compound	space group	system	method	remark	vacuum work function [eV]	measured
monoclinic TaAsP	C2/m	(010) face, d_slab = 5.0 Å	r2SCAN meta-GGA	-	4.68	-
6R-CaSi2	R-3m	(11-20) surface, 5.8 Å film	PBE+D3	-	3.83	-
NiZr	-	(010)-oriented slab, ≈10 Å thick, Zr → Hf substitution at the outermost Zr sites	GGA-PBEsol	-	3.91	-
tetragonal Pd₂LaGe₂	I4/mmm	(100) face, d_slab = 4.3 Å	r2SCAN meta-GGA	-	4.06	-
cubic PdFeMnSi	F4̄3m	(110) face, d_slab = 8.2 Å	r2SCAN meta-GGA	-	4.56	-
rhombohedral NbS₂	R3̄m	2D sheet, number of layers: 2	PBE+D3(BJ)	-	5.33	-
HfZrS4	-	Ta substituting for Hf in a sheet, 16.7% Ta	r2SCAN meta-GGA	-	5.26	-
Ta₃Se₅S	-	2D sheet	revPBE	doubtful	4.55	-
L21 SnMgNi₂	-	(110) face, d_slab = 12.9 Å	GGA-PBEsol	-	4.19	-
InTi₃	-	(0001)-oriented slab, ≈7 Å thick, In → Sn substitution at the outermost In sites	GGA-PBEsol	-	4.30	-
tetragonal Si₂CGe	I4̄2d	(110) face, d_slab = 7.0 Å	r2SCAN meta-GGA	-	4.72	-
TaS2	R-3m	sheet, 4 layers	DFT-LDA	-	5.34	TaS2 (P63/mmc): work function = 5.6 eV